Within SCAN+rVV10, CO2 (P42/mnm) (at 1.5 GPa) is found to have a calculated band gap of 7.15 eV.

MgRh2CoC (No. 123) was studied in HSE06 (remark: doubtful: the run may have ended in a false, metastable or unconverged electronic or spin state), where its density of states within about 0.2 eV of the Fermi level equals 0.271 states/eV per atom, its spin polarisation near the Fermi level equals -43.22 %, its elastic constant C11 equals 338.9 GPa, its elastic constant C12 equals 113.8 GPa, its elastic constant C13 equals 76.00 GPa and its elastic constant C33 equals 266.4 GPa.

Within r2SCAN+rVV10, Nb7Co6 (R-3m) is found to have an energy of formation of -0.09 eV per atom.

Zr2Ta3Cr (R-3m) (on the lattice of Zr2V3Cr) was studied in PBEsol, where its density of states within about 0.2 eV of the Fermi level equals 1.186 states/eV per atom.

Within r²SCAN, Sc2Al (No. 194) (+1% biaxial strain in the (10-10) plane) is found to have a density of states within about 0.2 eV of the Fermi level of 1.206 states/eV per atom, an energy relative to the unstrained cell of 1.745 meV/atom and a mean in-plane stress, positive in tension of 1.395 GPa.

In the lab, HgSe (F-43m) shows a volume of 28.07 Å³/atom (diffraction). Within PET-OMat-S (machine-learned potential), wurtzite HgSe (No. 186) is found to have a volume of 30.9 Å³ per atom.

Within r²SCAN, Hf2MnCo3 (R-3m) (remark: doubtful) is found to have an energy of formation of -0.31 eV per atom.

Sr2Pd3CuBi4 (No. 115) (-2.4% uniaxial strain along [100], other dimensions held) was studied in PBEsol, where its density of states within about 0.2 eV of the Fermi level equals 0.439 states/eV per atom, its energy relative to the unstrained cell equals 3.220 meV/atom and its uniaxial stress, positive in tension equals -2.047 GPa.

Within PET-OMat-S (machine-learned potential), CrTi5HfN7 (No. 160) is found to have an energy of formation of -1.59 eV per atom.

Within HSE06, BaLuTe2Br (No. 123) is found to have a bulk modulus of 39 GPa.

Zr5Cu3 (No. 123) (+0.5% biaxial strain in the (001) plane) was studied in r²SCAN, where its reflectance at 589 nm equals 56.43 %, its refractive index at 589 nm equals 3.131, its extinction coefficient at 589 nm equals 3.418, its refractive index at 193 nm equals 1.170 and its extinction coefficient at 193 nm equals 2.004.

Within r2SCAN+rVV10, YCr2AlO6 (No. 146) (R3 order with 12% unlike pairs) (remark: not the ground state) is found to have a volume of 10.3 Å³ per atom.

Ca2Ga2O5 (No. 46) (+1% biaxial strain in the (001) plane) was studied in PET-OMat-S (machine-learned potential), where its energy relative to the unstrained cell equals 1.878 meV/atom and its mean in-plane stress, positive in tension equals 2.417 GPa.

Nb6CuAsP (No. 174) (+2.4% biaxial strain in the (0001) plane) was studied in optB88-vdW, where its density of states within about 0.2 eV of the Fermi level equals 0.896 states/eV per atom.

Within HISS, CsMnBr3 (No. 194) (+2% biaxial strain in the (0001) plane) (remark: not the ground state) is found to have a net moment of 1.00 μB per atom.

ordered Mg0.25Hg0.25Zn0.5Se0.5S0.5 (No. 8) was studied in HISS+SOC, where its volume equals 23.2 Å³ per atom.

ordered ScTe0.5Se0.5 (No. 160) (R3m order with 55% unlike pairs) was studied in PBEsol, where its density of states within about 0.4 eV of the Fermi level equals 0.535 states/eV per atom and its energy relative to the R3m order with 40% unlike pairs equals 31.95 meV/atom.

AlTiTaO6 (P42nm) was studied in DD-r2SCANH, where its calculated band gap equals 4.00 eV.

Within HSE06, CrAs2 (No. 205) (remark: doubtful: it includes the strain energy of another functional's geometry) is found to have an energy relative to the C2/m structure of -247.8 meV/atom.

Within HSE06, Nb2Re2Se5Te3 (P3m1) (on the lattice of Pt2Re2Se5Te3) (remark: doubtful) is found to have a largest spin moment on one atom of 0.888 μB.

CuP2MoSe6 (No. 12) was studied in r2SCAN+rVV10, where its density of states within about 0.4 eV of the Fermi level equals 0.402 states/eV per atom, its spin polarisation near the Fermi level equals -12.15 %, its largest spin moment on one atom equals 0.399 μB and its energy relative to the C2 order equals 55.03 meV/atom.

Within PBEsol, AuZnInSe3 (Cm) (on the lattice of AgZnInSe3) is found to have a calculated band gap of 0.00 eV.

BaLa2Ir (No. 166) was studied in HSE06, where its density of states within about 0.2 eV of the Fermi level equals 0.770 states/eV per atom.

Within r²SCAN, BaFeSbO6 (No. 149) (on the lattice of BaRuSbO6) is found to have a largest spin moment on one atom of 2.626 μB and a median energy of the optical transitions of 3.744 eV.